Calculations on C28H16N2 in C2/c (at 3 GPa) with vdW-DF3-opt2 yield an average volume per atom of 8.5 Å^3/atom. In the lab, C28H16N2 (C2/c) at ambient pressure shows a volume of 10.38 Å³/atom (190 K, diffraction).

With PBEsol+DMFT, we obtain for CoPtNiSi3 in Pmm2 (-2.4% uniaxial strain along [100]) a highest long-lived on-site d-electron moment in the paramagnetic (PM) phase of 0.098 Bohr magnetons, a maximum equal-time d-shell moment of 1.315 Bohr magnetons and a QP mass enhancement of 1.130.

Calculations on brookite titanium dioxide with hybrid DFT (HSE06) yield a computed bandgap energy of 3.80 eV. In the lab, it shows a band gap of 3.0 eV (brookite).

With DFT (PBEsol), we obtain for Ti2Co4CuRh in P4/mmm (at 7.5 GPa) a total magnetic moment per atom of 0.10 μB per atom.